A two-dimensional structure of PbO was studied in GLLB-SC, where its computed band-gap energy equals 4.6 eV.
Within HSE03, a two-dimensional structure of CdPbO2 (-1% in-plane biaxial strain) is found to have a computed band-gap energy of 2.2 eV.
ZnSnS2 (space group P-6m2) was studied in GGA-PBE, where its computed band-gap energy equals 0.5 eV.
Within r²SCAN, BaScInSi2 (space group #65) (-2.4% (001) biaxial strain) is found to have a computed band-gap energy of 0.0 eV.
Within GGA-PBE, Ga4Bi3P (space group #215) (lattice parameters set to Ga4Sb3P values) is found to have a computed band-gap energy of 0.0 eV.
Li3Ni3AgO8 (space group #166) (+1% (0001) biaxial strain) was studied in GGA-PBEsol, where its computed band-gap energy equals 0.0 eV.
Within PBEsol+SOC, CdZnSSe (space group #25) (+1.6% strain along [001], no Poisson relaxation) is found to have a computed band-gap energy of 0.6 eV. In experiments on Cd0.5Zn0.5S0.5Se0.5 (wurtzite, P63mc), the band gap is 2.43 eV (film, 300 K, optical transmission).
PbGe2SiO8 (space group #65) (lattice parameters set to SnGe2SiO8 values) was studied in HSE06@PBE, where its computed band-gap energy equals 3.0 eV.
Within HSE, HfVSe4 (space group Cmmm) (+1% uniaxial strain along [100]) is found to have a computed band-gap energy of 0.0 eV.
2H delafossite CuAlO2 (-4.5% strain along [0001], no Poisson relaxation) was studied in GLLB-SC, where its computed band-gap energy equals 4.0 eV.
MgZnBr4 (space group #65) was studied in HSE06@PBE, where its computed band-gap energy equals 3.3 eV.
RbNaLi2Cl6 (space group #25) (pressure: 4.5 GPa) was studied in HSE, where its computed band-gap energy equals 0.0 eV.